Simulation summary

We ran HSE06@PBE on HfZrN2F2 in P-4m2 (+2% uniaxial strain along [110]) and found that its calculated band gap E_g is 4.98 eV.
When ZnGeO2 in Cmc21 is calculated with HSE06@PBE, the calculated band gap E_g is 2.42 eV.
When alpha-cristobalite silica (at 3 GPa) is calculated with PET-OMat-S (machine-learned potential) (remark: without LO-TO splitting), the maximum zone-center phonon frequency (no LO-TO splitting) is 1142 cm^-1. Experimentally, SiO2 (P41212) at ambient pressure has a highest zone-centre phonon of 1196 cm⁻¹ (powder, infrared spectroscopy).
When MgZnO2 in Cm (Cm order with 50% unlike pairs) is calculated with PBE+D3(BJ), the calculated band gap E_g is 1.96 eV. Measurements on MgZnO2 (alloy, P63mc) find a band gap of 4.5 eV (film).
When a 2D form of SrSnF2I2 (on the lattice of CaSnF2I2) is calculated with DFT-HSE06, the calculated min. direct gap is 3.796 eV.
When cubic ceria (+1% biaxial strain in the (001) plane) is calculated with DFT-HSE06, the calculated min. direct gap is 3.658 eV. When unstrained CeO2 (cubic fluorite, Fm-3m) is measured, the smallest direct gap is 3.27 eV (powder, UV-vis absorption).
We ran DFT-PBE on wurtzite beryllium telluride and found that its volume is 22.7 A^3/atom.
When RbPbInP2 in P-4m2 is calculated with PBE+D3, the density of states within about 0.2 eV of the Fermi energy is 0.338 states/eV per atom.
When Sr2SiMnO6 in No. 164 is calculated with PBE0 (remark: not the ground state), the net magnetic moment μ is 0.30 Bohr magnetons per atom.
When Sn3Ge2Si in No. 8 (-1.2% uniaxial strain along [100]) is calculated with DFT-r2SCAN, the density of states within about 0.2 eV of the Fermi energy is 0.036 states/eV per atom, the strain energy per atom is 1.507 meV atom⁻¹ and the uniaxial stress (tension positive) is -1.328 GPa.
We ran DFT-PBE on w-boron nitride (-2% biaxial strain in the (10-10) plane) and found that its strain energy per atom is 15.85 meV atom⁻¹ and its mean in-plane normal stress in the tension-positive convention is -21.77 GPa.
When MnCuCd2 in P4/mmm (+2.4% biaxial strain in the (001) plane, other dimensions held) is calculated with DFT-PBE, the density of states within about 0.2 eV of the Fermi energy is 0.610 states/eV per atom, the spin polarization ratio near the Fermi energy is -51.26 %, the maximum local spin moment is 3.797 μB and the mean in-plane normal stress in the tension-positive convention is 3.463 GPa.
When Li3SnC2 in No. 44 (at 4 GPa) is calculated with vdW-DF-C09, the calculated band gap E_g is 0.00 eV.
When tetragonal barium titanate is calculated with rigid-ion Morse (force field) (remark: doubtful; without LO-TO splitting), the maximum zone-center phonon frequency (no LO-TO splitting) is 644 cm^-1. Experimentally, it has a highest zone-centre phonon of 520 cm⁻¹ (tetragonal perovskite, powder, 300 K, Raman spectroscopy).
When RhPb in No. 194 (on the lattice of RhSn) is calculated with DFT-r2SCAN, the min. optical phonon freq. at Γ (imag. as negative) is 122.7 cm^-1.
We ran r2SCAN+rVV10 on Ga3PSb2 in No. 20 (remark: doubtful: it includes the strain energy of another functional's geometry) and found that its formation energy from the elements is -0.26 eV atom⁻¹.
We ran DFT-PBE on HfMoN2 in Pmm2 and found that its formation energy from the elements is -1.00 eV atom⁻¹.
When ordered W0.5Mo0.5S1.5Se0.5 in No. 156 (-3% biaxial strain in the (0001) plane) is calculated with PBE+D3(BJ), the strain energy per atom is 29.52 meV atom⁻¹ and the mean in-plane normal stress in the tension-positive convention is -9.264 GPa.
When GePb3C3Sn in P3m1 is calculated with optB86b-vdW, the volume is 21.6 A^3/atom.
When Hg3S2Se in P-3m1 is calculated with DFT-PBE (remark: doubtful), the formation energy from the elements is 0.03 eV atom⁻¹.
When LiLaVAs2 in No. 47 (spins alternating (010) planes) is calculated with WC, the net magnetic moment μ is 0.00 Bohr magnetons per atom.
We ran DFT-PBEsol on KO4I in No. 88 and found that its volume is 17.1 A^3/atom. In the lab, KO4I (I41/a) shows a volume of 17.49 Å³/atom (diffraction).
We ran DFT-PBEsol on Cd2PCl in No. 160 and found that its formation energy from the elements is -0.35 eV atom⁻¹.
When ordered Hf0.5Ti0.5VO4 in No. 8 is calculated with DFT-PBEsol, the distance from hafnium to the closest atom in its first coordination shell is 1.995 Å and the largest Hf–ligand distance in the first coordination shell is 2.123 Å.